Ta4CdC2As [P-6m2] / SevenNet-0 (machine-learned potential) / G$_{VRH}$: 54.12 GPa / Young's modulus (Voigt–Reuss–Hill average): 147.2 GPa / elastic tensor component C$_{11}$: 259.7 GPa / elastic tensor component C$_{12}$: 148.3 GPa / elastic tensor component C$_{13}$: 129.1 GPa / elastic tensor component C$_{33}$: 250.0 GPa
BaP2O6 [C2/c] / r2SCAN / conduction-band effective mass: 0.54 m_0
TlUF$_6$ [R$\bar{3}$, #148] / PBEsol+SOC / maximum local spin moment: 0.835 Bohr magnetons / largest magnitude of the atomic orbital moment μ$_L$: 0.943 Bohr magnetons
Cd$_2$Sn$_2$SiO$_8$ [C2/m, #12] / r2SCAN / formation enthalpy: -1.74 eV per atom
La6Co2Pd [P-31m], P-31m order with 33% unlike pairs / HSE06 / calculated bandgap: 0.00 eV
WRu$_8$ [I4/mmm, #139] / LDA / formation enthalpy: 0.10 eV per atom
SnSe (stannous selenide) [P6$_3$mc, #186] / WC / calculated smallest direct gap: 0.404 eV [experiment: SnSe (orthorhombic layered Pmcn, Pnma): smallest direct gap 1.05 eV (300 K, polarised white-light reflection/transmission)]
Ta$_4$W$_3$Ru [C2/m, #12] / PBEsol / DOS within ~0.4 eV of E$_F$: 0.492 states/eV per atom / energy relative to the Pmmm ordering: -0.122 meV per atom